## tungstic oxide (WO3) (Pbcn)
r2SCAN+U results
net magnetic moment: 0.00 μB per atom

## NiAs-type MgTe (P63/mmc), (10-12) surface
GGA-PBEsol results
surface energy: 0.45 J/m²

## TiLiO2 (Fddd)
r2SCAN+U results
largest atomic moment: 0.65 μB
magnetisation: 0.00 T
lead of parallel spins over the best other order: -33 meV per magnetic atom

## AuTlGeTe3 (P4/mcc)
r2SCAN meta-GGA results
volume: 33.5 Å³ per atom

## ScTiCN (P4/mmm)
r2SCAN meta-GGA results
shear modulus: 185 GPa
Young's modulus: 438 GPa

## Bi5ScNd3 (P6_3/mcm)
r2SCAN+rVV10 results
formation energy: -0.97 eV per atom

## Cs3Hf3Ge3TaO16(01-12) (R3m)
r2SCAN meta-GGA results
surface energy: 0.85 J/m²

## InBiTe (Pnma), temperature: 600, bands: hse06, carriers: electrons, doping: 19
r2SCAN's bands fitted to HSE06's (with spin-orbit coupling) results
band gap of the bands used, in HSE06 with spin-orbit coupling: 0.25 eV

## Ag2LiO3 (Pmmn)
r2SCAN meta-GGA results
shear modulus: 32 GPa
Young's modulus: 86 GPa

## CrCoO3 (R-3)
HSE06 hybrid DFT results
calculated least direct gap: 3.83 eV

## PdTl2As4Se8(10-1) (P-1)
r2SCAN+rVV10 results
remark: perhaps lowered by a distortion
surface energy: 0.19 J/m²

## TiBi8F6 (C2/m)
r2SCAN meta-GGA results
density: 7.67 g/cm³
energy above competing phases: 56 meV/atom
cohesive energy: 3.51 eV/atom

## BeTiC (P6_3/mmc)
r2SCAN meta-GGA results
density: 4.42 g/cm³
energy above competing phases: 57 meV/atom
cohesive energy: 5.99 eV/atom
states at Fermi level: 0.15 per eV per atom

## GaLiGeO4 (P4_122)
HSE06 hybrid DFT results
formation energy: -1.94 eV per atom

## Zn3Ni3Ge4 (Im-3m)
r2SCAN meta-GGA results
bulk modulus: 116 GPa

## V2RhIn5Zn4O18 (C2/m)
HSE06 hybrid DFT results
calculated band gap: 2.86 eV

## BeMgO2 (I-42d)
HSE06 hybrid DFT results
calculated least direct gap: 6.54 eV
density: 3.02 g/cm³
energy above competing phases: 141 meV/atom

## Y2Gd2O4TeF2 (R-3m)
r2SCAN meta-GGA results
volume: 16.1 Å³ per atom

## monazite-type thorium orthosilicate
r2SCAN meta-GGA results
formation energy: -3.62 eV per atom
observed: formation enthalpy = -2111 kJ/mol (by oxide melt solution calorimetry)

## Sc6YSe8 (Immm)
r2SCAN meta-GGA results
shear modulus: 48 GPa
Young's modulus: 120 GPa

## ZnMg2Sb2 (P3m1)
r2SCAN meta-GGA results
shear modulus: 21 GPa
Young's modulus: 56 GPa

## α-aluminium oxide (R-3c)
G0W0@r2SCAN, with spin-orbit coupling where it matters, averaged at 300 K, over all directions results
mean hole mass by G0W0: 3.46 mₑ

## InCdMgAsSe2(11-20) (P6_3mc)
r2SCAN meta-GGA results
surface energy: 0.45 J/m²

## Ag3LiSi2P4 (C2)
r2SCAN meta-GGA results
shear modulus: 39 GPa
Young's modulus: 100 GPa

## Ni2Y2O7 (Fd-3m)
r2SCAN meta-GGA results
electronic permittivity by r2SCAN: 10.90

## WTa (Cmmm)
r2SCAN meta-GGA results
bulk modulus: 254 GPa

## Cu2Li4Te3 (P-3m1)
Meep, on r2SCAN+D4 with the gap of HSE06 results
wire-grid extinction ratio at 248 nm: 28.1 dB
wire-grid transmittance at 248 nm: 45 %

## MnFe2O5 (C2/c)
r2SCAN+U results
shear modulus: 92 GPa
Young's modulus: 240 GPa

## MgCrVP2O8F2 (P-1)
HSE06 hybrid DFT results
free path beyond which half of the heat is carried at 300 K by the Boltzmann equation in HSE06: 24.1 nm
share of the heat-carrying phonons' scattering that is by four-phonon collisions at 300 K by the Boltzmann equation in HSE06: 12.4 %

## GaPt(013) (Pnma)
r2SCAN meta-GGA results
surface energy: 1.31 J/m²

## Zr3MgY2Li2N7 (R3m), spin-orbit: if heavy
r2SCAN meta-GGA results
phonon-limited resistivity at 300 K along the best direction: 34.75 μΩ cm
ratio of the highest to the lowest resistivity by direction: 76.39
phonon-limited resistivity at 77 K by Ziman's formula in r2SCAN, with any correction for spin-orbit coupling: 3.19 μΩ cm
rise of the phonon-limited resistivity with temperature at 300 K in r2SCAN, with any correction for spin-orbit coupling: 0.469 % per K
Drude lifetime of the electrons at 300 K in r2SCAN, with any correction for spin-orbit coupling: 11.1 fs
plasma energy in r2SCAN, with any correction for spin-orbit coupling: 2.92 eV

## K3MoO4 (P21/c)
r2SCAN+U results
shear modulus: 10 GPa
Young's modulus: 28 GPa